First-principles data

HSE06 gives In4Pd6SnPb (space group C2/m) (+1% biaxial strain in the (100) plane) a calculated band gap of 0.00 eV.
PBEsol gives Ag$_4$BiCs$_4$Sb$_3$Tl$_4$ (space group R3m) a cell volume per atom of 35.1 Å³ per atom.
r²SCAN predicts that ordered In$_{0.4}$Ga$_{0.6}$P$_{0.8}$Sb$_{0.2}$ (space group Cm) (+1.2% uniaxial strain along [010]) (remark: doubtful) has an effective mass of electrons of 0.08 m₀.
LDA gives MnTe (space group P6$_3$/mmc) (+2% biaxial strain in the (0001) plane) a cell volume per atom of 22.0 Å³ per atom. In experiments on unstrained MnTe (P63/mmc), the volume is 25.25 Å³/atom (diffraction).
BEEF-vdW predicts that La$_2$NiSn (space group Pnma) has a density of states within about 0.4 eV of the Fermi energy of 0.885 states/eV per atom.
PBEsol predicts that ordered MgGa$_{0.5}$Al$_{1.5}$O$_4$ (space group R3m) (+2.4% biaxial strain in the (10-10) plane, other dimensions held) has an effective mass of electrons of 0.32 m₀.
SevenNet-0 (machine-learned potential) predicts that ordered Cd$_{0.4}$Zn$_{0.6}$Se (space group I$\bar{4}$m2) has a cell volume per atom of 26.0 Å³ per atom.
HSE06 gives WPt4Ir3 (space group I4/mmm) a calculated band gap of 0.00 eV.
r²SCAN gives ordered Ge$_{0.75}$Si$_{0.25}$ (space group P2$_1$/m) (+2% biaxial strain in the (001) plane) a maximum first-shell bond length around silicon of 2.462 angstrom and a strain component in the direction normal to (001) of -0.725 %.
rVV10 gives C5H10F6N2O4Se2 (space group P21/c) a calculated minimum direct band gap of 3.740 eV.
r²SCAN gives ordered Cs$_2$CaCl$_2$I$_{0.5}$Br$_{1.5}$ (space group Amm2) an effective mass of electrons of 0.38 m₀.
r2SCAN+D3(BJ) gives HfS$_5$Te$_3$V$_3$ (space group P3m1) a cell volume per atom of 21.1 Å³ per atom.
TM gives Ca$_2$Se$_4$Si (space group P2$_1$/m) a calculated band gap of 2.07 eV.
PBEsol predicts that Fe$_5$NiPt$_4$ (space group Pmmm) has a formation enthalpy of -0.17 eV per atom.
rev-vdW-DF2 predicts that O$_4$Ru (space group C2/c) (+1.5% uniaxial strain along [100], other dimensions held) has a calculated minimum direct band gap of 2.406 eV.
optB88-vdW gives Li$_6$W (space group Fm$\bar{3}$m) (remark: doubtful: a missing or small moment may come from starting with too little spin, or none) a density of states within about 0.2 eV of the Fermi energy of 1.882 states/eV per atom, a Voigt–Reuss–Hill shear modulus of 14.26 GPa, an isotropic Young's modulus in the Voigt–Reuss–Hill (VRH) scheme of 36.34 GPa, a C$_{11}$ of 38.31 GPa, a C$_{12}$ of 21.06 GPa and a C$_{44}$ of 19.98 GPa.
PBEsol gives AgAuNiPd$_3$ (space group P$\bar{6}$m2) a magnetic moment of 0.18 Bohr magnetons per atom.
LAK gives O$_4$SrW (space group I4$_1$/amd) a cell volume per atom of 17.1 Å³ per atom.
HSE06 gives AuFe$_8$ (space group Immm) (spins alternating (001) planes) (remark: doubtful: the cells may differ in a second way, such as a distortion that only some of them made, so their differences needn't come from the stated change) a density of states within about 0.4 eV of the Fermi energy of 0.561 states/eV per atom and a highest spin magnetic moment among all atomic sites of 3.011 Bohr magnetons.
HSE06 predicts that C$_2$N$_4$Si (space group Pn$\bar{3}$m) has a cell volume per atom of 20.9 Å³ per atom.
LDA predicts that Ni$_2$PtRu$_3$ (space group Pmma) (on the lattice of Fe3PtNi2) has a calculated band gap of 0.00 eV.
SevenNet-l3i5 (machine-learned potential) gives NiPd$_2$Si$_4$ (space group R$\bar{3}$m) a Voigt–Reuss–Hill shear modulus of 20.48 GPa, an isotropic Young's modulus in the Voigt–Reuss–Hill (VRH) scheme of 58.19 GPa, a C$_{11}$ of 127.3 GPa, a C$_{12}$ of 106.2 GPa, a C$_{13}$ of 118.4 GPa and a C$_{33}$ of 217.2 GPa.
r²SCAN predicts that GaHf$_2$N (space group P6$_3$/mmc) has an a-axis lattice constant of 3.205 angstrom, a cell length c of 13.82 angstrom, a crystal density of 11.90 g/cm^3 and a mean nearest-neighbour distance of 2.398 angstrom.
r2SCAN+D3(BJ) predicts that gray As (space group R-3m) (+1.2% biaxial strain in the (0001) plane) has a cell volume per atom of 21.6 Å³ per atom. Experiment gives unstrained As (R-3m) a volume of 21.30 Å³/atom (4 K, diffraction).